Simulation summary

Q: What does rev-vdW-DF2 give for WSnSe4 [P-6m2] (under biaxial strain of -1.2% in the (0001) plane)?
A: The volume is 23 Å³/atom.

Q: What does DFT-PBE give for Sn3Ge2Si9 [R3m]?
A: The volume is 24 Å³/atom.

Q: What does PET-MAD-S 1.6 (machine-learned potential) give for In2NP [P3m1]?
A: The volume is 20 Å³/atom.

In the lab, SnCu (P63/mmc) shows a volume of 19.33 Å³/atom (diffraction).
Task: estimate the DFT (r2SCAN) result for SnCu [P4/mmm] (remark: doubtful: it relaxed to a cell whose proportions differ from the given one's by over 8%).
Answer: volume 18 Å³/atom

Task: estimate the PET-OMAD-S (machine-learned potential) result for Zr6GaAl5 [C2/m].
Answer: volume 19 Å³/atom

Task: estimate the GFN1-xTB (tight binding) result for GaAl2P3 [C222].
Answer: volume 22 Å³/atom

In experiments on PtSi (Pnma), the volume is 14.95 Å³/atom (diffraction).
Task: estimate the DFT-PBEsol result for PtSi [P63mc].
Answer: volume 19 Å³/atom

Task: estimate the DFT-PBEsol result for Si4C3Ge [Amm2].
Answer: volume 13 Å³/atom

Q: What does DFT-PBE give for ordered GeSe0.5Te0.5 [R-3m]?
A: The volume is 25 Å³/atom.

Q: What does MACE-MPA-0 (machine-learned potential) give for ordered Ge0.5Si0.5O2 [Cmmm] (+2% uniaxial deformation along [100])?
A: The volume is 9 Å³/atom.

Task: estimate the DFT (LDA) result for PbSi9 [I-4m2].
Answer: volume 21 Å³/atom

Q: What does DFT-PBEsol give for CoNi4Si10 [C2/m] (under biaxial strain of +0.5% in the (001) plane)?
A: The volume is 13 Å³/atom.

Task: estimate the PET-MAD-S 1.6 (machine-learned potential) result for KYAl2Sb2 [Pmm2] (at 3 GPa).
Answer: volume 27 Å³/atom

Task: estimate the EAM (force field) result for Ta3Ni2Al4 [C222].
Answer: volume 16 Å³/atom

Q: What does MACE-MPA-0 (machine-learned potential) give for La2YAl3O9 [Cmmm] (under biaxial strain of -1.6% in the (001) plane)?
A: The volume is 11 Å³/atom.

Q: What does PET-OMAD-S (machine-learned potential) give for MoRuN2 [P3m1] (at 10 GPa)?
A: The volume is 10 Å³/atom.

Task: estimate the SevenNet-0 (machine-learned potential) result for ordered CsPbBr1.5Cl1.5 [R-3m] (under biaxial strain of +1% in the (0001) plane).
Answer: volume 41 Å³/atom

Measurements on unstrained Te (P3221) find a volume of 33.77 Å³/atom (diffraction).
Q: What does DFT-PBEsol give for trigonal Te [P3121] (-1.5% biaxial strain in the (10-10) plane)?
A: The volume is 33 Å³/atom.

Q: What does DFT-PBE give for Tb11Ni4In9 [Cmmm]?
A: The volume is 24 Å³/atom.

Task: estimate the PET-MAD-S 1.6 (machine-learned potential) result for ordered Sn0.75Ge0.25O2 [Immm].
Answer: volume 11 Å³/atom

Task: estimate the DFT-PBEsol result for CdMnSeTe [R3m] (+1% uniaxial deformation along [0001]) (remark: not the ground state).
Answer: volume 29 Å³/atom

Q: What does DFT (LDA) give for CaRu2ZrO6 [R32] (at 5 GPa) (remark: doubtful)?
A: The volume is 10 Å³/atom.

Experimentally, unstrained TiZn3 (Pm-3m) has a volume of 15.20 Å³/atom (diffraction).
Task: estimate the DFT (LDA) result for L12 TiZn3 [Pm-3m] (+1% uniaxial strain along [110]).
Answer: volume 14 Å³/atom

Q: What does PET-OMat-S (machine-learned potential) give for Pt10HgPbSi2 [Pmmm] (under biaxial strain of -1% in the (100) plane)?
A: The volume is 17 Å³/atom.

Task: estimate the SCAN result for Ba2TiSnO6 [P4/mmm] (+1.6% biaxial strain in the (001) plane).
Answer: volume 14 Å³/atom

Q: What does DFT-PBE give for SnCd2Se3 [I4/mmm]?
A: The volume is 25 Å³/atom.

Q: What does PET-OMAD-S (machine-learned potential) give for NbSi2C2Sn [Imm2] (at 3 GPa)?
A: The volume is 14 Å³/atom.

Task: estimate the PBE+D3(BJ) result for CuBiH4 [Cmmm] (at 2 GPa).
Answer: volume 11 Å³/atom

Q: What does DFT-PBE give for In4GaAlAs5P [Cm]?
A: The volume is 27 Å³/atom.

Task: estimate the PET-OMat-S (machine-learned potential) result for RuFe2Pt [P4/mmm] (+0.5% biaxial strain in the (001) plane).
Answer: volume 13 Å³/atom

Q: What does DFT-PBE give for Co2AlNi [P-6m2]?
A: The volume is 12 Å³/atom.

Q: What does revPBE give for PtNi3Si4 [Pm] (under biaxial strain of -1.5% in the (001) plane)?
A: The volume is 13 Å³/atom.